## hexagonal InN, under 1.5 GPa pressure
PBE+D3(BJ) results
V/N: 16 Å³/atom
experiment: InN (P63mc) at ambient pressure: volume = 15.39 Å³/atom (diffraction)

## Ni2Cu3 (space group No. 12), biaxially strained by +0.75% in the (100) plane
PBEsol results
V/N: 11 Å³/atom

## WSeTe (space group No. 186)
LDA results
V/N: 22 Å³/atom

## zinc-blende GaN (space group F-43m), +1.6% biaxial strain in the (001) plane
PBE results
V/N: 12 Å³/atom
experiment: unstrained GaN (P63mc): volume = 11.52 Å³/atom (diffraction)

## TaWRu3Co3 (space group No. 99), biaxially strained by -1.5% in the (001) plane
PBEsol results
V/N: 13 Å³/atom

## Mg4Ga2O7 (space group No. 194)
PET-OMat-S (machine-learned potential) results
V/N: 12 Å³/atom

## HfAlC2 (space group P4/mmm)
PET-OMAD-S (machine-learned potential) results
V/N: 11 Å³/atom

## Cd2HgF6 (space group No. 164), biaxially strained by +1.5% in the (0001) plane
r2SCAN results
V/N: 14 Å³/atom